- NaHZr2O5 (space group #8), in the unit cell of NaHTi2O5: PBE+D3(BJ) theoretical band gap 1.92 eV
- ordered GaSe0.5S0.5 (space group #186): PBEsol+D3 enthalpy of formation -0.67 eV atom⁻¹
- ordered TlGeBr1.5I1.5 (space group #8): PET-OMat-S (machine-learned potential) (remark: without LO-TO splitting) highest optical phonon frequency at Γ 206 cm^-1
- iron cobalt nickel boride (Fe5CoNi2B8) (space group #6), +2% strain applied along the [100] axis: rSCAN (remark: doubtful) atomic volume 8.1 Å³ per atom
- zirconium niobium oxide (ZrNb3O8) (space group #21), in the unit cell of ZrTi3O8: DFT-PBE electronic DOS in a window of about ±0.4 eV centered on the Fermi energy 0.586 states/eV per atom
- titanium tin rhenium selenide (Ti2Sn2ReSe10), two-dimensional structure: DFT-r2SCAN electronic DOS in a window of about ±0.2 eV centered on the Fermi energy 0.350 states/eV per atom, spin polarization near the Fermi level 11.27 %, maximum local spin moment 1.001 μB
- P (space group #64), biaxially strained by +0.8% in the (010) plane: PBE+D3(BJ) unit-cell edge length a 3.354 Å, unit-cell edge length b 10.18 Å, c 4.197 Å, calculated density 2.872 g/cm³, average nearest-neighbor distance ⟨dNN⟩ 2.240 Å, shortest P nearest-neighbour distance 2.240 Å [measured: P (A17 orthorhombic, Cmce): a = 3.314, b = 10.48, c = 4.375 Å (300 K, high-pressure powder XRD, on the paper's own axes); unstrained P (black, orthorhombic, Cmce): density = 2.7 g/cm³]
- MgMnSeTe (space group Pmm2): DFT-r2SCAN (remark: not the ground state) theoretical band gap 1.45 eV
- scandium bismuth iron oxide (ScBi2FeO6) (space group #146), biaxially strained by +0.75% in the (0001) plane: DFT-HSE06 (remark: not the ground state) net magnetic moment μ 0.50 μB/atom
- Ge2Si (space group #44): DFT-HSE06 theoretical band gap 1.09 eV
- lanthanum scandium aluminum oxide (La2ScAlO6) (space group #123): DFT-PBE average electron effective mass 0.64 mₑ
- Sb2Se (space group #129): PBE+D3 electronic DOS in a window of about ±0.2 eV centered on the Fermi energy 0.474 states/eV per atom